Computed values

Q: What does r²SCAN give for the (100) Li3LaTi2Nb2O12 surface (Pn-3, no. 201)?
A: The ionization energy is 5.86 eV.

Task: estimate the r²SCAN result for ScTiFeCo (F-43m).
Answer: volume 14.1 Å³ per atom

Q: What does HSE06 with spin-orbit coupling where it matters, over all directions give for HfOS (I4/m) (carriers: electrons)?
A: The electron effective mass is 1.12 electron masses.

Task: estimate the r²SCAN+rVV10 with the gap of HSE06, with independent particles result for Ge3TeSe2 (P3m1).
Answer: film's extinction coefficient k at 365 nm 3.84 and film's refractive index n at 365 nm 2.58

Task: estimate the anisotropic Eliashberg theory in r²SCAN result for Y6Al2O (Fm-3m, no. 225) (spin-orbit: if heavy).
Answer: superconducting temperature by anisotropic Eliashberg theory in r2SCAN, with any correction for spin-orbit coupling 2.0 K

Q: What does Meep, on r²SCAN+U give for Ti2Nb7O9 (P4/mmm) (gap: HSE06, wavelength: 310, period: 100, width: 30, height: 150)?
A: The wire grid's extinction ratio at 310 nm is 17.9 dB and the wire grid's transmittance at 310 nm is 54 %.

Q: What does strained cells' levels (r²SCAN, without spin-orbit coupling) give for Bi2GaAsTe6 (R-3)?
A: The holes' deformation potential is 3.4 eV.

Task: estimate the r²SCAN+rVV10 result for NaLiZnGeSe4 (I-4, no. 82).
Answer: theoretical least direct gap 2.49 eV

Task: estimate the derived from Eliashberg theory (on r²SCAN's linear response, with PBEsol's spin-orbit correction) result for NiAs-type scandium monotelluride (spin-orbit: if heavy).
Answer: thermodynamic critical field at 0 K 0 mT

Task: estimate the Boltzmann equation in r²SCAN+rVV10 result for Mg4HgCd2ZnSb16 (P1, no. 1).
Answer: share of the lattice thermal conductivity that is tunnelling between modes at 300 K by the Boltzmann equation in r2SCAN 4.03 %, ratio of the best direction's lattice thermal conductivity to the worst's at 300 K by the Boltzmann equation in r2SCAN 1.53, lattice thermal conductivity in its worst direction at 300 K by the Boltzmann equation in r2SCAN 1.78 W/(m K), mean width of the phonons, as a share of their frequency, at 300 K by the Boltzmann equation in r2SCAN 1.47 % and mean lattice thermal conductivity at 300 K by the Boltzmann equation in r2SCAN 2.11 W/(m K)

Q: What does r²SCAN+rVV10 give for Sm6Ni15As10 (P63/m, no. 176)?
A: The lowest plasma frequency of any direction is 1.18 eV, the highest plasma frequency is 2.69 eV, the plasma frequency along a is 1.18 eV, the plasma frequency along b is 1.18 eV, the plasma frequency along c is 2.69 eV and the root-mean-square Fermi velocity is 1.73 10⁵ m/s.

Q: What does r²SCAN+U give for Li2NiO3 (C2/m, no. 12)?
A: The bulk modulus is 134 GPa.

Task: estimate the r²SCAN+rVV10 result for In2Ge3SiS2 (P3m1, no. 156).
Answer: shear modulus 28 GPa and Young's modulus 68 GPa

In the lab, Ni3Sb (Pmmn) shows a volume of 13.02 Å³/atom (diffraction).
Task: estimate the r²SCAN result for Ni3Sb (I4/mmm, no. 139).
Answer: volume 12.6 Å³ per atom

Task: estimate the r²SCAN result for rock salt zirconium monoarsenide (spin-orbit: if heavy).
Answer: logarithmic mean energy of the phonons that couple in r2SCAN, with any correction for spin-orbit coupling 12.5 meV, London penetration depth without defects in r2SCAN, with any correction for spin-orbit coupling 45 nm, coherence length without defects in r2SCAN, with any correction for spin-orbit coupling 72 nm, spread of the superconducting gap over the Fermi surface in r2SCAN, with any correction for spin-orbit coupling 68 %, product of λ and the phonons' mean square energy in r2SCAN, with any correction for spin-orbit coupling 196 meV² and depairing current density without defects 70 MA/cm²

Task: estimate the r²SCAN+rVV10 result for digallium pentatelluride (Ga2Te5) (C2/m, no. 12).
Answer: magnetic moment 0.00 μB per atom